Within PBEsol+DMFT at 600 K with a fixed double counting, paramagnetic, Ni5H4 (space group R-3m) is found to have a paramagnetic DMFT band gap of 0.0 eV, a ratio of the DMFT effective mass to the band mass of 1.60, a DMFT electronic specific heat coefficient per formula unit of 14.3 mJ/(mol K²), a largest equal-time local moment ⟨m_z²⟩^(1/2) from dynamical mean-field theory (DMFT) of 1.02 μB and a largest long-lived local moment along one axis in paramagnetic DMFT of 0.20 μB. Within r2SCAN+rVV10, CsCuTe4 (space group No. 198) is found to have a calculated density of 4.70 g cm⁻³, a formation energy ΔEcp relative to the most competing phases of 102 meV per atom and a cohesive energy per atom of 2.81 eV atom⁻¹. V2Sn (space group No. 139) was studied in r2SCAN, where its calculated density equals 7.43 g cm⁻³ and its cohesive energy per atom equals 4.37 eV atom⁻¹. Hf2Nb2Fe4Ge3Si4 (space group I4/mmm) (double counting: fixed, kelvin: 600) was studied in PBEsol+DMFT at 600 K with a fixed double counting, where its magnetic-ion PDOS normalized to the total DOS at the poorer DMFT gap edge (0 when the gap is absent or determined by a wide band) equals 0.00 %. Within r2SCAN+rVV10, ScHg2Sn (space group No. 63) is found to have a compression modulus of 77 GPa. Within r2SCAN, SrHf2CoP4 (space group No. 12) is found to have a formation enthalpy of -1.07 eV atom⁻¹. Y4Zr3O12 (space group No. 2) was studied in r2SCAN, where its calculated density equals 5.41 g cm⁻³, its formation energy ΔEcp relative to the most competing phases equals -13 meV per atom and its cohesive energy per atom equals 7.40 eV atom⁻¹. Fe2VGe (space group Fm-3m) (double counting: fixed, bands: pbesol, kelvin: 600) was studied in PBEsol+DMFT at 600 K with a fixed double counting, paramagnetic, where its paramagnetic DMFT band gap equals 0.0 eV, its ratio of the DMFT effective mass to the band mass equals 1.95, its DMFT electronic specific heat coefficient per formula unit equals 27.0 mJ/(mol K²), its largest long-lived local moment along one axis in paramagnetic DMFT equals 0.62 μB and its largest equal-time local moment ⟨m_z²⟩^(1/2) from dynamical mean-field theory (DMFT) equals 1.76 μB. CaGeO3 (space group No. 167) was studied in r2SCAN, where its formation enthalpy equals -2.46 eV atom⁻¹. When CaGeO3 (P-1) is measured, the formation enthalpy is -1280 kJ/mol (298 K, thermochemical tables). Within r2SCAN+rVV10, BiSi2Se6 (space group No. 4) is found to have a calculated density of 4.76 g cm⁻³, a formation energy ΔEcp relative to the most competing phases of 42 meV per atom and a cohesive energy per atom of 3.57 eV atom⁻¹. AlIrO3 (space group No. 7) was studied in r2SCAN, where its formation enthalpy equals -1.98 eV atom⁻¹. Within r2SCAN+rVV10, Y2NiSnSe6 (space group No. 14) is found to have a cell volume per atom of 21.7 Å³/atom. Within HSE06 fit to orders, Ba4ZnScOsMoO12 (space group Pmmn) (transition: Néel) is found to have a HSE06 Weiss constant from a fit to ordered spin states of -152 K. Within r2SCAN+rVV10, RuSiO5 (space group No. 4) is found to have a calculated density of 4.10 g cm⁻³, a formation energy ΔEcp relative to the most competing phases of 80 meV per atom, a cohesive energy per atom of 5.45 eV atom⁻¹ and a DOS at EF of 0.06 per eV per atom. Within r2SCAN, the (100) surface of NbV2Si (space group P42/mmc) is found to have a surface energy σ of 2.51 J/m2. MnZnGa (space group No. 129) was studied in r2SCAN, where its cell volume per atom equals 15.5 Å³/atom. Pt3Ge5 (space group No. 31) was studied in r2SCAN, where its net spin moment equals 0.00 μ_B/atom. CaSnTa2O8 (space group No. 15) (nonmagnetic calculation) was studied in r2SCAN+rVV10, where its formation enthalpy equals -2.98 eV atom⁻¹. The (11-20) surface of Zr2AlN (space group P63/mmc) was studied in r2SCAN, where its surface energy σ equals 1.92 J/m2. Within r2SCAN, the (001) surface plane of Ti4CrMnInAl (space group No. 25) is found to have a surface energy σ of 1.81 J/m2. Within r2SCAN, Er2RhSi2 (space group No. 12) is found to have a calculated density of 8.63 g cm⁻³, a formation energy ΔEcp relative to the most competing phases of 2 meV per atom and a DOS at EF of 0.52 per eV per atom. The (010) surface of Tl3SrBiTe4 (space group Cm) was studied in r2SCAN+rVV10, where its surface energy σ equals 0.42 J/m2. NaZrON (space group No. 59) was studied in r2SCAN+rVV10, where its shear modulus G equals 89.6 GPa and its elastic modulus equals 218 GPa. Within r2SCAN+U, Ba5Mn3Os2O15 (space group No. 166) is found to have a cell volume per atom of 13.7 Å³/atom. ZnCoSe2 (space group No. 115) was studied in r2SCAN+rVV10, where its calculated density equals 5.41 g cm⁻³, its formation energy ΔEcp relative to the most competing phases equals 23 meV per atom and its cohesive energy per atom equals 3.56 eV atom⁻¹. Cu2MnHfS4 (space group No. 7) was studied in r2SCAN+rVV10, where its net spin moment equals 0.00 μ_B/atom. Y3NiBS7 (space group No. 173) was studied in r2SCAN, where its net spin moment equals 0.00 μ_B/atom. Within r2SCAN+rVV10, Mn2Zn3Sb4 (space group P3m1) (remark: the magnetic order is undecided) is found to have a maximum on-site magnetic moment of 4.22 μB, a volume magnetization μ0M of 0.47 T, an absolute value of the spin polarization at EF of 40 % and an energy change from FM to the most stable non-FM ordering of 1 meV per magnetic atom. Within r2SCAN+U, BaCuFeF6 (space group No. 14) is found to have a calculated density of 4.89 g cm⁻³, a formation energy ΔEcp relative to the most competing phases of 65 meV per atom and a DOS at EF of 0.20 per eV per atom. Within r2SCAN+rVV10, Bi2ZnFeTe5 (space group No. 2) is found to have a net spin moment of 0.00 μ_B/atom. Within r2SCAN+U, Mo5Re3O24 (space group P1) is found to have a calculated density of 5.58 g cm⁻³, a formation energy ΔEcp relative to the most competing phases of 19 meV per atom and a DOS at EF of 0.18 per eV per atom. GdInO2 (space group No. 15) was studied in r2SCAN, where its formation enthalpy equals -2.35 eV atom⁻¹.